Calculated properties

## TaNbCN (P4/mmm), (001) in-plane biaxial strain of +2.4%
PBE results
volume: 11.4 Å3/atom

## InGaNAs (P3m1), (11-20) in-plane biaxial strain of -1%
PBEsol results
volume: 18.6 Å3/atom

## pyrochlore In2Ge2O7
MACE-MPA-0 (machine-learned potential) results
volume: 10.9 Å3/atom
expt.: In2Ge2O7 (C2/m): volume = 12.73 Å³/atom (300 K, diffraction)

## AlInGa4P4As2 (Cm), +2% biaxial strain in the (100) plane
MACE-MPA-0 (machine-learned potential) results
volume: 23.3 Å3/atom

## CdC6 (cadmium carbide) (P6/mmm), pressure: 4.5 GPa
GFN1-xTB (tight binding) results
volume: 13.9 Å3/atom

## Ca2FeNbO6 (calcium iron niobium oxide) (P4/mmm)
PBE results
volume: 12.1 Å3/atom

## TaNbAsBi (Imm2)
PET-OMAD-S (machine-learned potential) results
volume: 19.7 Å3/atom

## BaCuCoAs2 (barium copper cobalt arsenide) (I-4m2), (001) in-plane biaxial strain of -2%
MACE-MPA-0 (machine-learned potential) results
volume: 20.7 Å3/atom

## Li9Sn4 (P63/mmc), -0.8% biaxial strain in the (0001) plane
PBE results
volume: 18.9 Å3/atom

## ordered AgInSe0.5S1.5 (C2)
PBEsol results
volume: 24.6 Å3/atom

## HfZrN (hafnium zirconium nitride) (Cmmm), pressure: 4 GPa
PBEsol results
volume: 15.1 Å3/atom

## LiC (lithium carbide) (Immm)
PBEsol results
volume: 11.4 Å3/atom
expt.: volume = 11.99 Å³/atom (diffraction)